PET-OMAD-S (machine-learned potential) gives cubic H1 I3 Li4 in Pm-3m, no. 221 a volume of 23.3 Å³ per atom.
PBE predicts that hcp Zn in P63/mmc has a volume of 14.6 Å³ per atom. Experiment gives it a volume of 15.21 Å³/atom (diffraction).
PET-OMAD-S (machine-learned potential) predicts that tetragonal C3 Ti2 V1 in I4/mmm, no. 139 has a bulk modulus of 252 GPa.
PBEsol predicts that cubic F1 H3 Na4 in Pm-3m, no. 221 has a hole mass (harmonic mean over directions) of 1.407 m_e, a shear modulus (Hill average) of 22.53 GPa, a Young's modulus (Hill average) of 53.90 GPa, a highest zone-centre vibration of the computed cell of 841.9 cm⁻¹, an energy of mixing from NaF and NaH in the Fm-3m structure of 6.944 meV/atom and a Poisson's ratio (Hill average) of 0.196.
LDA gives rhombohedral Ni3 O2 Pb2 in R-3m, no. 166 a density of states within about 0.2 eV of the Fermi level of 0.426 states/eV per atom.
r2SCAN predicts that TaNbC2 in P-6m2 has a resistivity times mean free path, ρλ (mean over directions) of 7.329 10⁻¹⁶ Ω m², a resistivity times mean free path, ρλ (in the basal plane) of 6.238 10⁻¹⁶ Ω m², a resistivity times mean free path, ρλ (along c) of 11.28 10⁻¹⁶ Ω m², a Poisson's ratio (Hill average) of 0.322, a longitudinal speed of sound in a polycrystal of 6.476 km/s and a transverse speed of sound in a polycrystal of 3.322 km/s.
PBE gives cubic ordered Cs0.25Rb0.75Br in Pm-3m, no. 221 a transverse speed of sound in a polycrystal of 1.352 km/s and an elastic Debye temperature of 125.8 K.
PBEsol predicts that cubic Al1 Cu1 in Pm-3m, no. 221 has a density of 5.841 g/cm³, a mean distance to the nearest neighbour of 2.557 Å, a lattice constant a of 2.952 Å and a mean distance from the Cu site to its 8 nearest neighbours of 2.557 Å. Measurements on Al1 Cu1 (η, C2/m) find a density of 5.31 g/cm³.
MACE-MPA-0 (machine-learned potential) predicts that HfRh3 in Pm-3m (-3.6% biaxial strain in the (001) plane) has a volume of 14.9 Å³ per atom. As measured, unstrained HfRh3 (Pm-3m) has a volume of 14.96 Å³/atom (diffraction).
GLLB-SC predicts that gallium phosphide ((111) in-plane biaxial strain of -1%) has a theoretical band gap of 2.41 eV. When unstrained GaP (F-43m) is measured, the band gap is 2.2 eV.
PBEsol predicts that rock-salt silver bromide in Fm-3m, no. 225 has a shear modulus (Hill average) of 10.47 GPa, a Young's modulus (Hill average) of 29.46 GPa, an elastic constant C11 of 78.06 GPa, an elastic constant C12 of 39.72 GPa, an elastic constant C44 of 6.82 GPa and a Poisson's ratio (Hill average) of 0.406. Experimentally, AgBr (Fm-3m) has a shear modulus of 8.7 GPa (treated as isotropic solid), a Young's modulus of 25.3 GPa, a C11 of 56.3 GPa (bromyrite, single crystal, 299 K), a C12 of 33 GPa (rock-salt, single crystal, 300 K), a C44 of 7.28 GPa (rock salt, single crystal) and a Poisson's ratio of 0.399.
PBEsol gives tetragonal Ir3 Ni1 in P4/mmm, no. 123 a lowest optical phonon at the zone centre (negative if imaginary) of 108.7 cm⁻¹, a resistivity from phonons at 300 K (in the basal plane) of 7.231 μΩ cm, a resistivity from phonons at 300 K (along c) of 8.664 μΩ cm, an electron-phonon coupling constant λ of 0.340 and an electrons' mean free path at 300 K of 7.044 nm.